First-principles data

crystal, space group, functional, result, experiment
NaScGe₂O₆, R3, "a learned potential, on a structure that the potential relaxed and DFT didn't", "volume of the MLFF-optimized structure without DFT optimization 10.36 A^3/atom; MLFF formation energy E_form of the MLFF-optimised structure without DFT re-optimisation -2.486 eV per atom; ML-potential decomposition energy (negative if stable, structure relaxed by the potential and not by DFT) 95 meV/atom", "NaScGe2O6 (C2/c): volume = 12.38 Å³/atom (293 K, diffraction)"
TlCoMn3O8, Cm, r²SCAN+rVV10, incompressibility 170 GPa, -
MnNbWO6, P42nm, GGA-PBE, average volume per atom 11 A^3/atom, -
AgCrO₃, C2/c, r²SCAN+U, net spin moment 0.2 μB per atom, -
FeMoF₆, R3̄, r²SCAN, maximum local moment m_max 3.87 μ_B; magnetization 0.22 T, -
Mn₃Te₄, Fd3̄m, r²SCAN, maximum local moment m_max 4.31 μ_B; magnetization 0.76 T; magnitude of the spin polarization at the Fermi level 100 %; magnetic energy difference ΔE = E_other − EFM (lowest-energy other order) 6.5 meV per magnetic atom, -
ScVCo₂Sb₂, I4̄2d, GGA-PBE, net spin moment 0.0 μB per atom, -
CoZnGa₂, P4₂/mnm, r²SCAN+rVV10, density 7.36 g/cm³; cohesive energy 3.36 eV per atom; D(EF) 0.233 per eV per atom, -